Computed values

In the lab, HfO2 (phase not stated) at ambient pressure shows a density of 10.2 g/cm³. GGA-PBE predicts that rutile HfO2 (at 6 GPa) has a unit-cell edge length a of 4.808 Å, a cell length c of 3.207 Å, a density of 9.431 g/cc, an average nearest-neighbor distance ⟨dNN⟩ of 2.073 Å, a minimum distance from O to its nearest neighbors of 2.073 Å and a distance from oxygen to the furthest atom in its first coordination sphere of 2.081 Å.
DFT-LDA predicts that ordered Hf0.25Ti0.75Se2 (P-4m2) (at 1 GPa) has a unit-cell edge length a of 4.391 Å, a cell length c of 12.71 Å, a density of 6.461 g/cc, an average nearest-neighbor distance ⟨dNN⟩ of 2.546 Å and a mean distance d_avg of the 8 nearest atoms from the Ti site of 2.705 Å.
GGA-PBE predicts that MnSnSe3 (R3) (+2% uniaxial strain along [0001]) has a unit-cell edge length a of 6.753 Å, a cell length c of 19.08 Å, a density of 5.428 g/cc, an average nearest-neighbor distance ⟨dNN⟩ of 2.591 Å, a minimum distance from Sn to its nearest neighbors of 2.804 Å and a distance from tin to the furthest atom in its first coordination sphere of 2.866 Å.
GGA-PBE gives InGaSe2 (I222) (+2% biaxial strain in the (001) plane) a unit-cell edge length a of 6.751 Å, a lattice constant b of 8.154 Å, a cell length c of 7.962 Å, a density of 5.191 g/cc, an average nearest-neighbor distance ⟨dNN⟩ of 2.720 Å and a minimum distance from In to its nearest neighbors of 2.651 Å.
PBE+D3(BJ) predicts that ordered GaSe0.25S0.75 (P3m1) ((0001)-plane biaxial strain: -0.8%) has a unit-cell edge length a of 3.620 Å, a cell length c of 15.64 Å, a density of 4.247 g/cc, an average nearest-neighbor distance ⟨dNN⟩ of 2.379 Å, a minimum distance from Ga to its nearest neighbors of 2.358 Å and a distance from gallium to the furthest atom in its first coordination sphere of 2.456 Å.
PBE+D3(BJ) gives VPt2Se4Te2 (C2/m) (-0.8% uniaxial strain parallel to [010]) a unit-cell edge length a of 6.659 Å, a lattice constant b of 11.10 Å, a cell length c of 5.258 Å, a density of 8.658 g/cc, an average nearest-neighbor distance ⟨dNN⟩ of 2.553 Å and a minimum distance from Se to its nearest neighbors of 2.513 Å.
Experimentally, unstrained Pt2Ge (Fe2P type, P-62m) has a = 6.683, c = 3.527 Å. GGA-PBEsol gives Fe2P-type Pt2Ge (+2.25% uniaxial strain parallel to [1-100]) a unit-cell edge length a of 6.884 Å, a cell length c of 3.397 Å, a density of 16.80 g/cc, an average nearest-neighbor distance ⟨dNN⟩ of 2.483 Å, a minimum distance from Pt to its nearest neighbors of 2.429 Å and a distance from platinum to the furthest atom in its first coordination sphere of 2.888 Å.
GGA-PBEsol predicts that CoNi3GeSi3 (Pm) (-1% biaxial strain in the (001) plane) has a unit-cell edge length a of 5.145 Å, a lattice constant b of 3.226 Å, a cell length c of 5.745 Å, a density of 6.825 g/cc, an average nearest-neighbor distance ⟨dNN⟩ of 2.267 Å and a minimum distance from Ge to its nearest neighbors of 2.303 Å.
GGA-PBEsol predicts that GaAlNP (P3m1) (+1% biaxial strain in the (0001) plane) has a unit-cell edge length a of 3.492 Å, a cell length c of 5.776 Å, a density of 3.858 g/cc, an average nearest-neighbor distance ⟨dNN⟩ of 2.064 Å, a minimum distance from P to its nearest neighbors of 2.245 Å and a distance from phosphorus to the furthest atom in its first coordination sphere of 2.382 Å.
GGA-PBE gives Bi3Sb (Cm) (+1.5% uniaxial strain parallel to [100]) a unit-cell edge length a of 8.542 Å, a lattice constant b of 4.530 Å, a cell length c of 7.822 Å, a density of 8.649 g/cc, an average nearest-neighbor distance ⟨dNN⟩ of 3.046 Å and a minimum distance from Sb to its nearest neighbors of 3.022 Å.
GGA-PBE gives MgPb2S2Se (Imm2) ((100)-plane biaxial strain: +1%) a unit-cell edge length a of 4.019 Å, a lattice constant b of 6.024 Å, a cell length c of 12.64 Å, a density of 6.316 g/cc, an average nearest-neighbor distance ⟨dNN⟩ of 2.779 Å and a minimum distance from Pb to its nearest neighbors of 2.881 Å.
GGA-PBE gives SrCaF4 (R-3m) a unit-cell edge length a of 4.034 Å, a cell length c of 39.34 Å, a density of 3.661 g/cc and an average nearest-neighbor distance ⟨dNN⟩ of 2.413 Å.
As measured, unstrained Mo2BC (Cmcm) has a density of 8.74 g/cm³ (from unit cell). GGA-PBEsol predicts that Mo2BC (I-4m2) ((001)-plane biaxial strain: -2%) has a unit-cell edge length a of 3.038 Å, a cell length c of 17.16 Å, a density of 9.006 g/cc, an average nearest-neighbor distance ⟨dNN⟩ of 2.037 Å, a minimum distance from Mo to its nearest neighbors of 2.264 Å and a distance from molybdenum to the furthest atom in its first coordination sphere of 2.495 Å.
GGA-PBE gives Tl2AuNiSn2 (Pna21) a unit-cell edge length a of 6.900 Å, a lattice constant b of 14.71 Å and a cell length c of 5.738 Å.
GGA-PBE predicts that CoCu (P3m1) (+1% biaxial strain in the (0001) plane) has a unit-cell edge length a of 2.535 Å, a cell length c of 16.76 Å, a density of 8.718 g/cc, an average nearest-neighbor distance ⟨dNN⟩ of 2.508 Å, a minimum distance from Cu to its nearest neighbors of 2.535 Å and a distance from copper to the furthest atom in its first coordination sphere of 2.589 Å.
GGA-PBE gives ordered Cd0.2Hg0.8S (I-4m2) a unit-cell edge length a of 4.239 Å, a cell length c of 29.87 Å, a density of 6.651 g/cc, an average nearest-neighbor distance ⟨dNN⟩ of 2.590 Å, a minimum distance from S to its nearest neighbors of 2.574 Å and a distance from sulfur to the furthest atom in its first coordination sphere of 2.599 Å.
PBE+D3(BJ) gives Sn2PtSe6 (P-3m1) a unit-cell edge length a of 3.818 Å, a cell length c of 16.70 Å, a density of 7.136 g/cc, an average nearest-neighbor distance ⟨dNN⟩ of 2.661 Å, a minimum distance from Sn to its nearest neighbors of 2.722 Å and a distance from tin to the furthest atom in its first coordination sphere of 2.727 Å.
GGA-PBEsol gives ScInSiGeO7 (P1) ((001)-plane biaxial strain: -1.2%) a unit-cell edge length a of 4.771 Å, a lattice constant b of 5.371 Å, a cell length c of 5.491 Å, a density of 4.664 g/cc, an average nearest-neighbor distance ⟨dNN⟩ of 1.752 Å and a minimum distance from In to its nearest neighbors of 2.089 Å.
GGA-PBE gives ordered W0.5Mo0.5N (Imm2) (-2.4% uniaxial strain parallel to [010]) a unit-cell edge length a of 2.894 Å, a lattice constant b of 5.619 Å, a cell length c of 15.06 Å, a density of 12.53 g/cc, an average nearest-neighbor distance ⟨dNN⟩ of 2.168 Å and a minimum distance from N to its nearest neighbors of 2.155 Å.
When Na4CoO3 (Cc) is measured, a = 10.993, b = 5.749, c = 8.13 Å (diffraction, on the paper's own axes). PBE+U gives Na4CoO3 (Cc) a unit-cell edge length a of 11.11 Å, a lattice constant b of 5.787 Å, a cell length c of 8.216 Å and a lattice parameter β (conventional cell) of 113.8 deg.
GGA-PBE predicts that ordered Ge2.5Si0.5N4 (R-3m) has a unit-cell edge length a of 5.827 Å, a cell length c of 14.25 Å, a density of 5.984 g/cc, an average nearest-neighbor distance ⟨dNN⟩ of 1.930 Å, a minimum distance from Si to its nearest neighbors of 1.936 Å and a distance from silicon to the furthest atom in its first coordination sphere of 1.936 Å.
As measured, Cs3Bi2 (C2/c) has a = 10.078, b = 10.321, c = 10.145 Å (on the paper's own axes). GGA-PBEsol predicts that Cs3Bi2 (C2/c) (-0.5% uniaxial strain parallel to [100]) has a unit-cell edge length a of 9.862 Å, a lattice constant b of 10.37 Å, a cell length c of 10.01 Å, a density of 5.477 g/cc, an average nearest-neighbor distance ⟨dNN⟩ of 3.498 Å and a minimum distance from Bi to its nearest neighbors of 2.939 Å.
GGA-PBE predicts that YSc2N3 (C2/m) (+0.5% biaxial strain in the (100) plane) has a unit-cell edge length a of 17.06 Å, a lattice constant b of 3.304 Å, a cell length c of 5.725 Å, a density of 4.825 g/cc, an average nearest-neighbor distance ⟨dNN⟩ of 2.298 Å and a minimum distance from Sc to its nearest neighbors of 2.281 Å.
As measured, ZrNCl (R-3m) has a = 3.605, c = 27.672 Å (single crystal, single-crystal X-ray diffraction). PBE+D3(BJ) predicts that β-ZrNCl has a unit-cell edge length a of 3.602 Å, a cell length c of 27.53 Å, a density of 4.533 g/cc, an average nearest-neighbor distance ⟨dNN⟩ of 2.335 Å, a minimum distance from N to its nearest neighbors of 2.128 Å and a distance from nitrogen to the furthest atom in its first coordination sphere of 2.169 Å.
Experimentally, LiScS2 (R-3m) has a = 3.687 Å (powder diffraction). GGA-PBEsol predicts that LiScS2 (R-3m) has a unit-cell edge length a of 3.646 Å, a cell length c of 17.98 Å, a density of 2.791 g/cc, an average nearest-neighbor distance ⟨dNN⟩ of 2.571 Å, a minimum distance from Li to its nearest neighbors of 2.611 Å and a distance from lithium to the furthest atom in its first coordination sphere of 2.611 Å.
Experiment gives unstrained Ti3Ga (α2, D0_19, P63/mmc) a = 5.75, c = 4.636 Å. r²SCAN gives D019 Ti3Ga (P63/mmc) (-1.5% uniaxial strain along [11-20]) a unit-cell edge length a of 5.695 Å, a cell length c of 4.627 Å, a density of 5.514 g/cc, an average nearest-neighbor distance ⟨dNN⟩ of 2.767 Å, a minimum distance from Ti to its nearest neighbors of 2.753 Å and a distance from titanium to the furthest atom in its first coordination sphere of 2.934 Å.
GGA-PBE predicts that Pt3Ni3Al2 (Pmmm) (+2.4% biaxial strain in the (001) plane) has a unit-cell edge length a of 3.729 Å, a lattice constant b of 3.930 Å, a cell length c of 7.377 Å, a density of 12.52 g/cc, an average nearest-neighbor distance ⟨dNN⟩ of 2.590 Å and a minimum distance from Al to its nearest neighbors of 2.559 Å.
Experiment gives GeO2 (P3121) a = 4.987, c = 5.652 Å (α-quartz type, 299 K) and a density of 4.21 g/cm³ (trigonal). GGA-PBE predicts that α-quartz GeO2 (P3121) has a unit-cell edge length a of 5.090 Å, a cell length c of 5.767 Å, a density of 4.028 g/cc, an average nearest-neighbor distance ⟨dNN⟩ of 1.767 Å, a minimum distance from O to its nearest neighbors of 1.767 Å and a distance from oxygen to the furthest atom in its first coordination sphere of 1.772 Å.
GGA-PBE predicts that Y5Fe2Co3Ga (Cmcm) has a unit-cell edge length a of 4.189 Å, a lattice constant b of 10.12 Å and a cell length c of 20.41 Å.
When unstrained V3Ge (beta-W type (A15), Pm-3n) is measured, a = 4.769 Å (X-ray diffraction). r²SCAN gives A15 V3Ge (Pm-3n) (+1% uniaxial strain along [111]) a unit-cell edge length a of 4.744 Å, a density of 7.014 g/cc, an average nearest-neighbor distance ⟨dNN⟩ of 2.442 Å, a minimum distance from V to its nearest neighbors of 2.372 Å, a distance from vanadium to the furthest atom in its first coordination sphere of 2.935 Å and a mean transverse normal strain of -0.365 %.
r²SCAN predicts that Zr3NbMo2N6 (Cm) ((010)-plane biaxial strain: +0.5%) has a unit-cell edge length a of 15.62 Å, a lattice constant b of 3.097 Å, a cell length c of 5.741 Å, a density of 7.682 g/cc, an average nearest-neighbor distance ⟨dNN⟩ of 2.205 Å and a minimum distance from Mo to its nearest neighbors of 2.209 Å.
In experiments on AlH3 (R-3c) at ambient pressure, a = 4.449, c = 11.804 Å (powder) and the density is 1.48 g/cm³. GGA-PBE predicts that AlH3 (R-3c) (at 3 GPa) has a unit-cell edge length a of 4.307 Å, a cell length c of 11.70 Å, a density of 1.591 g/cc, an average nearest-neighbor distance ⟨dNN⟩ of 1.710 Å, a minimum distance from Al to its nearest neighbors of 1.710 Å and a distance from aluminum to the furthest atom in its first coordination sphere of 1.710 Å.